Computed values

- Ga4AlPAs4 [Cm], (010) surface, 4.0 Å film: DFT (PBEsol) E_surf 0.61 J/m²
- ordered Ge1.5Si1.5N4 [P31c], neutral vacant nitrogen site (next to 3 Si), cell size N_atoms = 28: revPBE largest atomic spin magnetic moment 0.050 μ_B
- bismuthinite (Bi2S3): HSE06 hybrid DFT calculated bandgap energy 1.90 eV [expt.: band gap 1.25 eV (orthorhombic)]
- Ti4VCrC4 [C2/m], neutral chromium-on-titanium antisite defect (site 1 of 2), 30-atom simulation cell, with respect to the elemental phases: PET-OMat-S (machine-learned potential) formation energy 1.05 eV
- Mg2GeSiO6 [R3], gallium at the silicon position, substituted fraction x = 1/4: DFT (PBE) net spin magnetization integrated over the cell 1 μ_B, largest atomic spin magnetic moment 0.076 μ_B
- Ti2N2ClBr [Pmm2], two-dimensional crystal, 1L: MACE-MPA-0+D3(BJ) (machine-learned potential) formation energy per atom -1.59 eV/atom
- YCo5 [P6/mmm]: DFT (PBEsol) average volume per atom 13.1 Å³ per atom [expt.: volume 13.88 Å³/atom (diffraction)]
- HgSb2O6 [P-31m]: DFT (PBE) density 7.166 g/cm^3, mean NN distance 2.069 angstrom, a 5.363 angstrom, unit-cell parameter c 5.024 angstrom, average distance from Sb to its 6 nearest neighbors 2.022 angstrom [expt.: a = 5.27, c = 4.81 Å (PbSb2O6 type)]
- In3PAsSb [P3m1], (11-20) surface plane, film thickness 4.4 Å: PBE+D3(BJ) ionization potential (IP) 5.02 eV
- NbVC2 [R-3m], neutral vacant niobium site, cell size N_atoms = 28: r2SCAN meta-GGA DOS within ~0.4 eV of EF 0.368 states/eV per atom
- WMoB [P3m1], neutral vacant boron site, 27-atom simulation cell, with respect to the elemental phases: r2SCAN meta-GGA formation energy 2.30 eV
- Cs2LiCl3 [Cmcm], (1 1 0) surface plane, film thickness 4.2 Å: PBE+D3 electron affinity (EA) 1.34 eV
- Ge5Sn [I-4m2], (1 0 0) surface plane, H-terminated 4.1 Å slab: DFT (PBEsol) calculated lowest direct bandgap 1.307 eV
- Nb4Ta2C3 [C2/m], (1 1 0) surface plane, film thickness 9.2 Å: r2SCAN meta-GGA E_surf 3.39 J/m²
- orthorhombic GeS [Pnma], two-dimensional crystal, 2 layers thick: rVV10 ionization potential (IP) 5.12 eV [expt.: GeS (orthorhombic (GeS-type, Pnma)): ionisation energy 5.7 eV (photoemission)]
- PtBiSb [R3], lead at the antimony position (site 2 of 2), substituted fraction x = 1/8: PET-OMAD-S (machine-learned potential) energy of substitution 0.65 eV
- ZnPS3 [C2/m], Cl substituting for S (site 1 of 2), 1 in 18: HSEsol (remark: doubtful) net spin magnetization integrated over the cell 0.999 μ_B
- In2GaAs3 [I-4m2], (1 0 0) surface plane, film thickness 4.2 Å: DFT (PBEsol) mean NN distance 2.507 angstrom, extent of the slab's atomic coordinates along the surface normal 3.069 angstrom, minimum atomic pair distance r_min 2.402 angstrom
- zinc blende BeS [F-43m], (1 1 0) surface plane, film thickness 20.7 Å: PET-MAD-S 1.6+D3(BJ) (machine-learned potential) E_surf 0.89 J/m²
- β-Si3N4, sulfur at the nitrogen position (site 1 of 2), substituted fraction x = 1/24: DFT (PBEsol) energy of substitution 5.56 eV
- LaSbTe, slab cut parallel to the (100) plane, thickness: approx. 9 Å, indexing: ordered cell: DFT (PBE) ionization potential (IP) 4.34 eV
- CrSiTe3 [R-3], two-dimensional crystal, 2 layers thick: rev-vdW-DF2 electron effective mass m* 0.66 mₑ
- Fe4CoNi3Al8 [Pm-3m]: PET-OMat-S (machine-learned potential) average volume per atom 11.7 Å³ per atom
- Si5C3SnGe [Cm]: r2SCAN meta-GGA DOS within ~0.4 eV of EF 0.129 states/eV per atom